* ordered PbS₀.₇₅Se₀.₂₅ (Cmmm), biaxially strained by +3% in the (001) plane: PET-OMat-S (machine-learned potential) cell volume per atom 29 A^3/atom
* 1T-TaSe₂ (P-3m1): DFT (LDA) lowest zone-center optical phonon frequency (negative if imaginary) 154.8 cm^-1
* Zr₄TaC₅ (I4/mmm), uniaxially strained by +1.6% along [100]: DFT (PBEsol) DOS within ~0.2 eV of E_F 0.207 states/eV per atom, total energy per atom referenced to zero strain 4.026 meV/atom, uniaxial stress (tension positive) 6.623 GPa
* Pb₂ZrHfO₆ (P4/mmm), same cell size and shape as Pb₂ZrTiO₆: AM05 m_h* (harmonic average over directions) 0.434 m_e
* GaAlO₃ (R-3), (0001) biaxial strain, ε_∥ = +1.6%, ε_⊥ = 0: DFT (PBE) theoretical band gap 3.4 eV; vs measured: GaAlO3 (alloy, R-3c): band gap 6.45 eV (film, XPS energy-loss onset)
* W₄Ti₃ (I4mm): DFT (PBEsol) theoretical band gap 0.0 eV
* Pt₃Ni₅Ge₃Si₅ (Pm): BLYP (remark: doubtful: it includes the strain energy of another functional's geometry) formation energy from the elements -0.2 eV atom⁻¹
* VOs₂Al (Fm-3m): DFT (LDA) DOS within ~0.2 eV of E_F 0.291 states/eV per atom, mean Fermi speed 3.577 10⁵ m/s
* Sr₂SnTiO₆ (Amm2): MACE-MPA-0 (machine-learned potential) cell volume per atom 13 A^3/atom
* TiNbSi₂ (Immm), uniaxially strained by -1.2% along [010]: PET-MAD-S 1.6 (machine-learned potential) (remark: without LO-TO splitting) highest optical phonon frequency at Γ 372 cm^-1
* Hf₂Zr₂C₃N (R-3m), biaxially strained by -3.6% in the (0001) plane: DFT (PBEsol) a-axis lattice constant 3.148 Å, unit-cell parameter c 32.60 Å, crystal density 10.50 g/cc, mean NN distance 2.242 Å, minimum distance from C to its nearest neighbors 2.211 Å, longest C–X distance (X = first-shell neighbor) 2.318 Å
* Pt₃S₄ (Fd-3m): PET-OMat-S (machine-learned potential) formation energy from the elements -0.3 eV atom⁻¹